DFT results

## B1 potassium fluoride
HSE06@PBE results
theoretical band gap: 8.39 eV
measured: band gap = 10.7 eV (rocksalt)

## GeSi4 (space group R3m), +1.5% uniaxial strain along [11-20]
DFT (PBE) results
theoretical band gap: 0.49 eV
measured: Si0.8Ge0.2 (alloy, amorphous): optical gap = 1.62 eV (film, hydrogenated (a-Si1-xGex:H), glow discharge)

## Mo2NbGe6 (space group C222, #21)
PET-OMat-S (machine-learned potential) results
ΔH_f: -0.17 eV per atom

## BiSc3Se3Te3, nanosheet
r2SCAN meta-GGA results
remark: doubtful
E_vac − E_VBM: 6.29 eV

## InYAl2N4 (space group P-42m, #111), +0.5% (110) biaxial strain
HSE06@PBE results
theoretical band gap: 2.35 eV

## SrPbTi2O6 (space group I-42m, #121), fixed SrCaTi2O6 cell
DFT (PBEsol) results
lowest ω_opt(Γ) (< 0 if imaginary): -66.14 cm⁻¹

## LiCu2 (space group I4/mmm, #139)
DFT (PBE) results
ΔH_f: 0.01 eV per atom

## V2SSe3 (space group P3m1, #156), -2% (0001) biaxial strain
PBE+D3(BJ) results
net magnetization: 0.27 Bohr magnetons per atom

## Sn2GeSiO8 (space group C2/m, #12)
PET-MAD-S 1.6 (machine-learned potential) results
lowest ω_opt(Γ) (< 0 if imaginary): 131.9 cm⁻¹

## zinc-blende HgSe (space group F-43m), +1.2% biaxial strain in the (001) plane
PET-OMat-S (machine-learned potential) results
volume per atom: 31.1 Å3/atom
measured: unstrained HgSe (F-43m): volume = 27.98 Å³/atom (diffraction)

## InGa2B2As5 (space group I-4m2)
DFT (PBEsol) results
Debye temperature from elastic wave velocities: 372.2 K

## EuZn2GaGe (space group P4/nmm)
PBE+U results
ΔH_f: -0.41 eV per atom

## Ba2CuCo2O5 (space group Immm)
PBE+U results
net magnetization: 0.00 Bohr magnetons per atom

## S3Br, nanosheet
HSE06@PBE results
E_vac − E_VBM: 5.74 eV

## Ca2PI (space group R-3m, #166), +1.2% axial strain in the [11-20] direction
DFT (PBE) results
ε_s: 13.2

## Ga2PAs (space group R3m), R3m order with 38% unlike pairs
DFT (PBE) results
volume per atom: 22.3 Å3/atom

## MgIn3 (space group P4/mmm, #123), relaxed from Cmmm
DFT-LDA results
density of states within about 0.2 eV of the Fermi energy: 0.416 states/eV per atom
Hill-averaged shear modulus G_H: 11.61 GPa
VRH-averaged elastic modulus E: 32.13 GPa
elastic tensor component C11: 67.70 GPa
elastic tensor component C12: 33.66 GPa
elastic tensor component C13: 36.59 GPa

## InGaN2 (space group P3m1, #156), under 4 GPa
GW (G0W0@PBE) results
theoretical band gap: 0.93 eV
measured: In0.5Ga0.5N (alloy, wurtzite, P63mc): band gap = 1.75 eV (film, 295 K, optical absorption)

## KYSi2O6 (space group P4/mmm, #123), under 4 GPa
PET-OMat-S (machine-learned potential) results
volume per atom: 9.5 Å3/atom

## GeGa2Te4 (space group I-4m2)
DFT (PBEsol) results
density ρ: 6.468 g/cm3
average nearest-neighbor distance: 2.793 Å
cell parameter a: 5.738 Å
length of lattice vector c: 11.27 Å
average Ga-site bond length (6 nearest neighbors): 2.841 Å

## gallium arsenide (space group P63/mmc, #194)
DFT (PBEsol) results
remark: doubtful: it includes the strain energy of another functional's geometry
energy relative to wurtzite: 283.9 meV/atom

## LiGeTaO5 (space group C2/c, #15), +1.2% axial strain in the [010] direction
DFT (PBEsol) results
distance from oxygen to the furthest atom in its first coordination sphere: 1.983 Å
mean lateral strain ε_lat: -0.222 %

## NaK3H4 (space group Pmmm, #47)
DFT-LDA results
bulk elastic modulus: 19 GPa

## Cd3TeS2 (space group Cmc21)
HSE06@PBE results
theoretical band gap: 1.77 eV